When chalcopyrite cadmium tin diarsenide (+0.8% biaxial strain in the (110) plane) is calculated with DFT-r2SCAN, the volume is 28.7 Å³/atom.
As measured, Ba2LaNbO6 (C2/m) has a volume of 15.61 Å³/atom (300 K, diffraction). We ran optB88-vdW on Ba2LaNbO6 (space group R-3) and found that its volume is 16.5 Å³/atom.
When Cu2GeSe2Te (space group #44) is calculated with DFT-HSE06, the volume is 23.5 Å³/atom.
When Cs2HgS2 (space group #139) is calculated with DFT-HSE06, the volume is 44.1 Å³/atom.
When In3AlAs2P2 (space group #156) is calculated with DFT-PBEsol, the volume is 25.4 Å³/atom.
When Ti4NbCo5 (space group #123) (at 4.5 GPa) is calculated with SevenNet-0 (machine-learned potential), the volume is 13.1 Å³/atom.
When scandium digermanide (space group #63) (+3.6% uniaxial strain along [001]) is calculated with DFT-r2SCAN, the volume is 18.7 Å³/atom.
We ran PET-OMAD-S (machine-learned potential) on Ba2MgH6 (space group #164) and found that its volume is 13.6 Å³/atom.
We ran PET-OMat-S (machine-learned potential) on CsLiSe (space group P4/nmm) and found that its volume is 30.0 Å³/atom.
We ran DFT-r2SCAN on La5YAu4In2 (space group I4mm) and found that its volume is 27.5 Å³/atom.
We ran DFT-HSE06 on CaCuSn (space group #129) and found that its volume is 23.7 Å³/atom.
We ran SevenNet-l3i5 (machine-learned potential) on RhCuTe4 (space group #10) (-1.6% uniaxial strain along [100]) and found that its volume is 25.1 Å³/atom.
We ran DFT-PBEsol on ScPtAs (space group F-43m) and found that its volume is 18.9 Å³/atom.
When CdIn2SiN4 (space group #121) is calculated with MACE-MPA-0 (machine-learned potential), the volume is 14.0 Å³/atom.
When La2Cu2GeSn (space group P-6m2) is calculated with vdW-DF3-opt2, the volume is 23.1 Å³/atom.
When lithium nitrate (space group #155) is calculated with PET-MAD-S 1.6 (machine-learned potential), the volume is 10.1 Å³/atom.